Simulation summary

| crystal | symmetry | system | functional | calculated minimum vertical band gap [eV] | expt. |
|---|---|---|---|---|---|
| hexagonal silicon carbide | P-6m2 | -1.5% biaxial strain parallel to (0001), zero out-of-plane strain | rev-vdW-DF2 | 1.960 | unstrained SiC (cubic, F-43m): smallest direct gap 6.0 eV (300 K) |
| rock-salt cesium iodide | - | - | GW (G₀W₀@PBEsol) | 6.125 | CsI (Pm-3m): band gap 6.2 eV |
| MgHgS2 | P-4m2 | -3% uniaxial strain along [001] | GW (G₀W₀@PBE) | 1.988 | - |
| t-zirconia | - | ε = +3% along [110], all other strain components zero | GW (G₀W₀@LDA) | 5.549 | ZrO2 (tetragonal, P42/nmc): smallest direct gap 5.87 eV (film, nanostructure, 5 nm layers in Al2O3 nanolaminate, Al2O3 absorption subtracted, optical transmission and reflection) |
| cubic lithium oxide | Fm-3m | at p = 9 GPa | GW (G₀W₀@LDA) | 9.048 | - |
| zinc-blende InP | F-43m | -0.75% biaxial strain in the (111) plane | GW (G₀W₀@PBE) | 1.206 | unstrained InP (cubic, F-43m): band gap 1.34 eV (293 K) |
| tetragonal Al2BP3 | I-4m2 | uniaxially strained by +1% along [100] | DFT (PBEsol) | 0.827 | - |
| rutile SnO2 | P42/mnm | +1% uniaxial strain along [001] | GW (G₀W₀@PBE) | 2.299 | unstrained SnO2 (tetragonal, P42/mnm): band gap 3.6 eV |
| w-boron nitride | - | -3.6% biaxial strain parallel to (10-10), zero out-of-plane strain | GW (G₀W₀@PBE) | 9.971 | BN (hexagonal (layered), P63/mmc): smallest direct gap 6.42 eV (film, 300 K, photocurrent excitation spectroscopy) |
| tetragonal YAlN2 | P4/nmm | - | SCAN | 0.771 | - |
| hexagonal diamond silicon | P6_3/mmc | - | hybrid DFT (HSE06) | 1.718 | Si (Fd-3m): smallest direct gap 3.4 eV (300 K) |
| hexagonal-diamond germanium | - | at p = 6 GPa | hybrid DFT (HSE06) | 0.517 | - |
| tetragonal LiBSiO4 | I-4 | ε_biax = -0.8% in the (001) plane | HSE06@PBE | 9.057 | - |
| wurtzite MgSe | P63mc | at 6 GPa | HSE06@PBE | 3.996 | MgSe (zinc blende, F-43m) at ambient pressure: band gap 4.05 eV (300 K) |
| tetragonal Mg2ZnO3 | I4/mmm | ε_biax = +1.5% in the (001) plane | DFT (PBE) | 3.298 | - |
| rock-salt PbSe | Fm-3m | - | DFT (PBE) | 0.432 | smallest direct gap 0.29 eV (rocksalt, 300 K, direct) |